First-principles data

When Cd3In2Ge3C2 (#187) (at a pressure of 3 GPa) is calculated with DFT-LDA, the density of states within about 0.2 eV of the Fermi level is 0.396 states/eV per atom.
We ran DFT (PBE) on AuAgMg2 (#225) and found that its density of states within about 0.2 eV of the Fermi level is 0.279 states/eV per atom, its mean Fermi velocity is 12.47 10⁵ m/s, its Drude plasma energy (mean over directions) is 8.073 eV and its resistivity times mean free path, ρλ (mean over directions) is 9.776 10⁻¹⁶ Ω m².
When TaCoGe2Si2 (#160) is calculated with PW91, the density of states within about 0.2 eV of the Fermi level is 0.381 states/eV per atom.
When NbReS3Te (#156) is calculated with vdW-DF-cx, the density of states within about 0.2 eV of the Fermi level is 0.612 states/eV per atom.
When CaCdZnSb2 (P3m1) (+2% biaxial strain in the (0001) plane) is calculated with rSCAN, the density of states within about 0.2 eV of the Fermi level is 0.023 states/eV per atom.
We ran LAK on W3Mn3Pt2 (P-6m2) (+3% biaxial strain in the (11-20) plane, other dimensions held) and found that its density of states within about 0.2 eV of the Fermi level is 0.824 states/eV per atom.
We ran DFT (PBEsol) on AgFeNiAl (#216) (at the lattice parameters of RuFeNiAl) and found that its density of states within about 0.2 eV of the Fermi level is 0.793 states/eV per atom, its mean Fermi velocity is 3.354 10⁵ m/s, its spin polarisation near the Fermi level is -56.43 % and its largest spin moment on one atom is 2.622 μB.
When LiBe2SiGe (#129) (-1.5% biaxial strain in (001), no Poisson relaxation) is calculated with r2SCAN meta-GGA (remark: doubtful), the density of states within about 0.2 eV of the Fermi level is 0.194 states/eV per atom.
We ran r2SCAN meta-GGA on Ta (Fm-3m) and found that its density of states within about 0.2 eV of the Fermi level is 1.100 states/eV per atom and its mean Fermi velocity is 5.859 10⁵ m/s.
We ran DFT (PBEsol) on MnPtGa (F-43m) (remark: not the ground state) and found that its density of states within about 0.2 eV of the Fermi level is 1.045 states/eV per atom, its mean Fermi velocity is 3.017 10⁵ m/s, its spin polarisation near the Fermi level is -57.32 % and its largest spin moment on one atom is 3.624 μB.
We ran DFT (PBEsol) on PdAuSn8 (#21) (+1.5% biaxial strain in (001), no Poisson relaxation) (remark: doubtful) and found that its density of states within about 0.2 eV of the Fermi level is 0.430 states/eV per atom and its energy relative to the unstrained cell is 4.661 meV/atom.
We ran DFT (PBE) on ZrHfSi2 (#59) (at the lattice parameters of ZrTiSi2) and found that its density of states within about 0.2 eV of the Fermi level is 0.400 states/eV per atom.
We ran WC on PtPdNi4 (#166) and found that its density of states within about 0.2 eV of the Fermi level is 1.756 states/eV per atom, its spin polarisation near the Fermi level is -32.63 % and its largest spin moment on one atom is 0.479 μB.
We ran DFT (PBEsol) on TaNbC2 (#187) (+3% shear, axes [11-20] and [1-100]) and found that its density of states within about 0.2 eV of the Fermi level is 0.806 states/eV per atom, its mean Fermi velocity is 3.420 10⁵ m/s, its energy relative to the unstrained cell is 5.090 meV/atom and its shear stress is 4.839 GPa.
When Fe3Co2Pd2 (#160) is calculated with DFT-LDA (remark: doubtful), the density of states within about 0.2 eV of the Fermi level is 1.463 states/eV per atom and the spin polarisation near the Fermi level is -19.15 %.
When Cd2Au2O5 (P-3m1) is calculated with RPBE+D3, the density of states within about 0.2 eV of the Fermi level is 0.569 states/eV per atom.
When Si2CGe (#31) is calculated with revTPSS, the density of states within about 0.2 eV of the Fermi level is 0.146 states/eV per atom.
We ran DFT (PBE) on PtNi3Ge2Si2 (#6) (at a pressure of 3 GPa) and found that its density of states within about 0.2 eV of the Fermi level is 0.323 states/eV per atom.
When Ag5PdSn2 (#6) is calculated with r2SCAN meta-GGA, the density of states within about 0.2 eV of the Fermi level is 0.297 states/eV per atom.
When α-ThSi2-type LaSi2 (I41/amd) is calculated with DFT (PBEsol), the density of states within about 0.2 eV of the Fermi level is 0.512 states/eV per atom, the Drude plasma energy (mean over directions) is 5.295 eV, the Drude plasma energy (in the basal plane) is 5.295 eV, the Drude plasma energy (along c) is 5.295 eV, the resistivity times mean free path, ρλ (mean over directions) is 12.17 10⁻¹⁶ Ω m² and the resistivity times mean free path, ρλ (in the basal plane) is 12.34 10⁻¹⁶ Ω m².
When Ru2CuNi (#47) is calculated with LAK, the density of states within about 0.2 eV of the Fermi level is 1.026 states/eV per atom and the mean Fermi velocity is 3.685 10⁵ m/s.
When In2GaP2As (#164) is calculated with DFT-LDA, the density of states within about 0.2 eV of the Fermi level is 0.461 states/eV per atom.
We ran rev-vdW-DF2 on GeSi2C2 (#160) and found that its density of states within about 0.2 eV of the Fermi level is 0.227 states/eV per atom.
We ran PBE+D3(BJ) on WS2 (P-3m1) and found that its density of states within about 0.2 eV of the Fermi level is 0.371 states/eV per atom, its mean Fermi velocity is 4.531 10⁵ m/s and its energy relative to the trigonal prismatic (2H) structure is 289.2 meV/atom.
When LaIn3 (#221) is calculated with RPBE, the density of states within about 0.2 eV of the Fermi level is 0.528 states/eV per atom.
We ran DFT (PBEsol) on a two-dimensional crystal of Mo2ReS5Se (ε = +2% along the shortest lattice translation, zero transverse strain) and found that its density of states within about 0.2 eV of the Fermi level is 0.435 states/eV per atom, its energy relative to the unstrained cell is 3.032 meV/atom and its uniaxial stress, positive in tension is 1.879 N/m.
We ran r2SCAN meta-GGA on B27 FeB and found that its density of states within about 0.2 eV of the Fermi level is 0.568 states/eV per atom, its spin polarisation near the Fermi level is -43.20 % and its largest spin moment on one atom is 2.086 μB. In the lab, it shows an ordered moment of 1.1 μB (for Fe, 4 K, magnetisation).
When ε-W2C is calculated with DFT-LDA, the density of states within about 0.2 eV of the Fermi level is 0.576 states/eV per atom.
We ran LDA+SOC on TaSSe (P63mc) and found that its density of states within about 0.2 eV of the Fermi level is 0.756 states/eV per atom.
When ScBN2 (Pmmn) is calculated with optB88-vdW, the density of states within about 0.2 eV of the Fermi level is 0.165 states/eV per atom.
We ran DFT (PBE) on Zr4CN3 (Cmmm) and found that its density of states within about 0.2 eV of the Fermi level is 0.270 states/eV per atom.
When awaruite (Ni3Fe) is calculated with DFT (PBE), the density of states within about 0.2 eV of the Fermi level is 0.720 states/eV per atom, the spin polarisation near the Fermi level is -58.09 % and the largest spin moment on one atom is 3.118 μB. As measured, it has an ordered moment of 2.97 μB (for Fe, neutron diffraction).